Computed values

PBEsol+D3(BJ) predicts that zeta′-Au5Sn (-0.75% uniaxial strain along [0001]) has a DOS near E_F (about ±0.2 eV) of 0.287 states/eV per atom.
PBEsol gives Mo6Nb3W in Amm2 (remark: doubtful: it relaxed to a cell whose proportions differ from the given one's by over 8%) a bulk elastic modulus of 256 GPa.
PBEsol gives TaRh2 in Cmmm (+1.6% biaxial strain in the (001) plane) (remark: without LO-TO splitting) an ω_max(Γ) of 234 1/cm.
optB88-vdW predicts that In4NP3 in R3m has a DOS near E_F (about ±0.2 eV) of 0.062 states/eV per atom.
r2SCAN predicts that Cu2Mg2O5Zn in Imm2 has a net magnetization of 0.20 μB/atom.
LDA predicts that BeMgS4Zn2 in P3m1 has a cell volume per atom of 18.1 Å³/atom.
r2SCAN+rVV10 predicts that Hg4PbSe2Te3 in I-4m2 has a theoretical minimum direct energy gap of 0.197 eV.
r2SCAN predicts that In4NPAs2 in P-42m has a cell volume per atom of 24.1 Å³/atom.
PBEsol predicts that ferroelectric LN in R3c (+1% biaxial strain in the (11-20) plane, other dimensions held) has a lowest optical phonon frequency at Γ (imaginary shown as negative) of 144.0 1/cm.
PBEsol predicts that AgBaGe2Si in I4mm has a DOS near E_F (about ±0.2 eV) of 0.229 states/eV per atom, a direction-averaged Drude plasma frequency of 4.976 eV, a free-carrier plasma energy in the ab plane of 5.871 eV, a directionally averaged resistivity–mean free path product of 19.62 10⁻¹⁶ Ω m² and a product of resistivity and electron mean free path in the ab plane of 14.50 10⁻¹⁶ Ω m².
PBEsol gives Ga5In2P7 in R3m an average electron effective mass of 0.16 m_0.
PET-OMat-S (machine-learned potential) predicts that GdSc3In2N6 in P3m1 has a formation enthalpy of -1.14 eV/atom.
r2SCAN gives Al2O3 in Pnma (remark: doubtful: two programs disagree under PBEsol) a cell volume per atom of 10.7 Å³/atom. Experiment gives Al2O3 (R-3c) a volume of 8.48 Å³/atom (diffraction).
PBEsol gives CdGa4O8Zn in F-43m a formation enthalpy of -1.80 eV/atom.
SOGGA predicts that BiCa2NaO in P4/mmm has a bulk elastic modulus of 54 GPa.
mBEEF gives BrCl5CsSnTl in Imm2 a theoretical minimum direct energy gap of 2.900 eV.
HSE06 predicts that Al3V2 in C2/m (-2% uniaxial strain along [001]) has a lowest optical phonon frequency at Γ (imaginary shown as negative) of 199.4 1/cm.
PBEsol predicts that AlGaHf4Ni4Sb2 in I-4 has a bulk elastic modulus of 142 GPa.
LDA gives LiRh2NiC in P4/mmm (remark: without LO-TO splitting) an ω_max(Γ) of 676 1/cm.
SevenNet-l3i5 (machine-learned potential) gives BiGaInP in P3m1 (on the lattice of InGaPSb) (remark: without LO-TO splitting) an ω_max(Γ) of 364 1/cm.
r2SCAN predicts that In3GaN2As2 in P3m1 has a DOS near E_F (about ±0.2 eV) of 0.090 states/eV per atom.
r2SCAN predicts that CsLi2O4RbZn2 in C222 (-1% uniaxial strain along [001]) has a theoretical E_g of 3.02 eV.
PBEsol predicts that AgCdCuS3SeSn in P1 has a cell volume per atom of 22.9 Å³/atom.
SevenNet-l3i5 (machine-learned potential) gives Y3Sc2Al2N7 in I4/mmm a cell volume per atom of 12.5 Å³/atom.